Calculated properties

Crystal  Symmetry  Case  measured  Functional  Volume per atom [Å^3/atom]
Hg3AgMg2  R-3m  -  -  PET-MAD-S 1.6 (machine-learned potential)  21.8
Al2Pt3Sr  P6/mmm  -  volume = 18.02 Å³/atom (293 K, diffraction)  PET-MAD-S 1.6 (machine-learned potential)  18.3
MgSnN2  I-42d  +2% uniaxial strain along [100]  -  PET-MAD-S 1.6 (machine-learned potential)  14.1
AlInN2  P3m1  -  -  PET-OMat-S (machine-learned potential)  13.3
Ta4MoW5  P4/mmm  -  -  PET-OMAD-S (machine-learned potential)  16.3
Ru4Ca2Sr2Si3Ge  I4mm  -  -  PET-OMAD-S (machine-learned potential)  20.8
MoZrTiSi6  P2  -  -  r²SCAN+SOC  14.6
GaLi2  Cmcm  -2% uniaxial strain along [010]  unstrained GaLi2 (Cmcm): volume = 15.83 Å³/atom (diffraction)  r²SCAN+SOC  15.1